compound	space group	system	theory	remark	result	measured
CsBiSTe	R3m, rhombohedral	-	HSE06	-	bulk modulus 31 GPa	-
molybdenum platinum sulfide MoPt2S6	C2/m, monoclinic	-	PBEsol+SOC	-	magnetic moment 0.20 μB/atom	-
HfSnZrSe5Te	Cm, monoclinic	-	r2SCAN	doubtful: it includes the strain energy of another functional's geometry	formation energy -1.07 eV/atom	-
TiSi5C6	P3m1, trigonal	-	r2SCAN	-	elastic constant C13 77.64 GPa; elastic constant C33 482.9 GPa; elastic constant C44 67.56 GPa; Poisson's ratio (Hill average) 0.258; longitudinal speed of sound in a polycrystal 10.64 km/s; transverse speed of sound in a polycrystal 6.082 km/s	-
Sc3AsS2	Immm	-	revTPSS	-	density of states within about 0.2 eV of the Fermi level 0.441 states/eV per atom	-
SrLa2HfO6	R3	-	PBEsol	-	lattice constant a 5.981 Å; lattice constant c 15.10 Å; density 6.816 g/cm³; mean distance to the nearest neighbour 2.184 Å	-
Nb-Ir-Co compound NbIrCo2	P4/mmm, tetragonal	under biaxial strain of +1.6% in the (110) plane, other dimensions fixed	PET-OMat-S (machine-learned potential)	-	lowest optical phonon at the zone centre (negative if imaginary) 128.8 cm⁻¹	-
Rh-Pd compound RhPd	P-6m2, hexagonal	-	r2SCAN	doubtful: a missing or small moment may come from starting with too little spin, or none	resistivity times mean free path, ρλ (in the basal plane) 5.492 10⁻¹⁶ Ω m²; resistivity times mean free path, ρλ (along c) 4.192 10⁻¹⁶ Ω m²	-
Li2ThSnSe4	P2/m	-3% biaxial strain in the (001) plane, other dimensions held	r2SCAN	-	calculated smallest direct gap 0.883 eV	-
manganese zinc carbide Mn3ZnC	Pm-3m, cubic	+1.2% (110) biaxial strain	r2SCAN	-	density 6.332 g/cm³; mean distance to the nearest neighbour 2.152 Å; shortest distance from C to its first shell of neighbours 1.989 Å; longest distance from C to its first shell of neighbours 2.007 Å; strain normal to the (110) plane -0.637 %	-
Hg4ZnS4Te	Imm2	on the lattice of Cd4ZnS4Te	PET-MAD-S 1.6 (machine-learned potential)	-	lowest optical phonon at the zone centre (negative if imaginary) 10.86 cm⁻¹	-
Pt-Pd-Ni compound PtPdNi2	Cmmm, orthorhombic	-	PET-OMat-S (machine-learned potential)	-	volume 13.2 Å³/atom	-
BaCaPBr	R-3m	-	PBEsol	doubtful	hole mass (harmonic mean over directions) 5.101 m_e	-
2H delafossite silver aluminium oxide	-	-0.75% (11-20) biaxial strain	r2SCAN+D3(BJ)	-	static dielectric constant 10.0	-
hafnium indium nitride Hf2InN	P63/mmc, hexagonal	-	PET-MAD-S 1.6 (machine-learned potential)	-	lowest optical phonon at the zone centre (negative if imaginary) 45.99 cm⁻¹	-
TaRhCu2	I4/mmm	-	PBEsol	-	volume 13.4 Å³/atom	-
strontium zinc lead sulfide Sr2ZnPbS4	P2/m, monoclinic	-	PET-OMAD-S (machine-learned potential)	without LO-TO splitting	highest zone-center phonon 290 cm-1	-
half-Heusler TiPtSn	F-43m	-	PBEsol	-	formation energy -0.85 eV/atom	-
BiYF6	Fm-3m	-	SevenNet-l3i5 (machine-learned potential)	-	bulk modulus 62 GPa	-
boron nitride	P-6m2, hexagonal	at 4.5 gigapascals	r2SCAN+rVV10	-	volume 8.1 Å³/atom	BN (F-43m) at ambient pressure: volume = 5.91 Å³/atom (diffraction)
ZnCdAt4	P2221, orthorhombic	applied [010]–[001] shear of +3.6%	LDA	doubtful: it relaxed to a cell whose proportions differ from the given one's by over 8%	energy relative to the unstrained cell 1.743 meV/atom; shear stress 0.391 GPa	-
potassium sodium tantalum oxide KNaTa2O6	Fm-3m, cubic	-1.5% (001) biaxial strain	HSE06	-	calculated smallest direct gap 3.657 eV; energy relative to the unstrained cell 10.28 meV/atom; mean in-plane stress, positive in tension -8.762 GPa	-
Ba2CoAgC	P4/mmm	at 6 GPa	vdW-DF2	without LO-TO splitting	highest zone-center phonon 657 cm-1	-
In4HgSeTe2	P2/m, monoclinic	at 1 gigapascals	HSEsol	-	calculated band gap 0.00 eV	-
HfZr2Ru3	P4/mmm	-	AM05	-	volume 16.8 Å³/atom	-
potassium tin hydride KSnH	P21/m, monoclinic	-	r2SCAN	-	volume 27.7 Å³/atom	-
InGaS2Se	Cm	+2.25% biaxial strain in the (001) plane	vdW-DF-C09	-	calculated smallest direct gap 0.490 eV	-
cubic perovskite SrFeO3	Pm-3m	+3% uniaxial strain along [001]	MACE-MPA-0 (machine-learned potential)	without LO-TO splitting	highest zone-center phonon 429 cm-1	unstrained SrFeO3 (cubic perovskite, Pm-3m): highest zone-centre phonon = 559 cm⁻¹ (300 K, far-infrared ellipsometry)
Sr-Mg-In compound Sr2MgIn3	Cm, monoclinic	-	MACE-MPA-0 (machine-learned potential)	-	volume 30.3 Å³/atom	-
LaCoSi	I41md	-	r2SCAN	-	density of states within about 0.2 eV of the Fermi level 0.748 states/eV per atom	-
In2Al4N5P	P3m1, trigonal	-	PBEsol	-	elastic Debye temperature 502.1 K	-
indium gallium nitride In2Ga3N5	Imm2, orthorhombic	-	LDA	-	electron effective mass 0.08 m_e	-